DFT results

| Crystal | Symmetry | Case | Functional | Remark | Result | experimental value |
|---|---|---|---|---|---|---|
| ZrMoN2 | P-6m2 | (11-20) surface, 7.5 Å film | PBE | doubtful: it includes the strain energy of another functional's geometry | surface energy 2.0 J/m² | - |
| C2TaV | I41/amd | - | PBEsol | - | lattice constant a 4.315 Å; lattice constant c 8.564 Å | - |
| NbSSe | P-6m2 | - | LDA | doubtful | density of states within about 0.4 eV of the Fermi level 0.704 states/eV per atom | - |
| SnCuO2 | P4mm | sheet, 2 layers | r2SCAN+D3(BJ) | doubtful | work function 5.2 eV | - |
| ordered GaP0.4As0.6 | Cm | - | HSE06@PBE | - | calculated smallest direct gap 1.809 eV | GaP0.4As0.6 (alloy, F-43m): band gap 1.91 eV (300 K) |
| InGaAlN3 | P3m1 | Pb substituting for Al (site 1 of 2), 1 in 6 | PBEsol | - | lattice constant a 3.307 Å; lattice constant c 16.20 Å; mean distance from the doped site to its 4 nearest neighbours 2.302 Å; change in volume per atom 3.426 % | - |
| CGa2S | Cm | zinc-for-gallium substitution (ZnGa) (3-fold site), under +3.6% of biaxial strain in the (10-10) plane (on the ordered crystal's own axes), 1 in 16 | BLYP+U | doubtful | net spin moment of the cell 0.297 μB; largest spin moment on one atom 0.041 μB | - |
| ordered Cd0.5Zn0.5S(11-20) | R3m | 4.0 Å film | PBE | - | surface energy 0.3 J/m² | - |